Relaxed structures from a DFT study of Nb on Ga's site in GaSb (F-43m)

They can include metastable forms and reference structures, such as a clean host or a free molecule. Learned potentials proposed many of the starting structures, and made any amorphous part.

A periodic cell (Ga26NbSb27, charge -2, net moment 2 μB), relaxed in DD-RSH-CAM with forces of up to 0.14 eV/Å left:
54
Lattice="9.157 0 -9.157 0 9.157 -9.157 9.157 9.157 0" pbc="T T T"
Ga 12.079 12.079 -18.269
Ga 15.207 15.293 -18.112
Sb 10.359 10.401 -17.12
Sb 16.931 16.937 -16.894
Sb 13.672 13.631 -16.786
Ga 12.103 9.299 -15.376
Ga 9.207 12.081 -15.401
Ga 18.279 15.311 -15.282
Ga 15.298 18.277 -15.292
Ga 15.272 12.199 -15.219
Ga 12.235 15.241 -15.247
Sb 10.708 7.667 -13.762
Sb 10.7 13.628 -13.811
Sb 13.763 10.615 -13.716
Sb 7.638 10.714 -13.739
Sb 16.816 13.737 -13.717
Sb 13.745 16.795 -13.723
Ga 9.382 15.283 -12.264
Ga 6.124 6.106 -12.195
Ga 12.242 6.177 -12.182
Ga 9.174 9.173 -12.22
Ga 12.261 12.197 -12.206
Ga 6.156 12.279 -12.164
Ga 12.18 18.278 -12.166
Ga 9.139 3.022 -12.138
Ga 15.416 9.38 -12.052
Sb 10.722 4.598 -10.684
Sb 7.655 7.648 -10.666
Sb 4.585 10.715 -10.681
Sb 10.698 10.697 -10.662
Sb 13.757 13.738 -10.66
Sb 13.757 7.689 -10.614
Sb 7.691 13.844 -10.638
Sb 10.572 16.939 -10.534
Sb 17.171 10.62 -10.307
Ga 6.179 3.018 -9.184
Ga 12.19 15.311 -9.196
Ga 9.178 6.096 -9.141
Ga 6.103 9.173 -9.143
Ga 12.242 9.193 -9.099
Ga 9.194 12.25 -9.127
Sb 7.633 4.597 -7.599
Sb 10.707 7.639 -7.609
Sb 4.56 7.668 -7.611
Sb 7.661 10.697 -7.619
Sb 13.771 10.734 -7.598
Sb 10.716 13.777 -7.6
Ga 3.095 3.102 -6.066
Ga 6.138 6.179 -6.075
Ga 9.219 9.191 -6.071
Sb 4.621 4.644 -4.54
Sb 7.714 7.678 -4.548
Sb 10.721 10.733 -4.544
Nb 7.705 7.733 -1.456
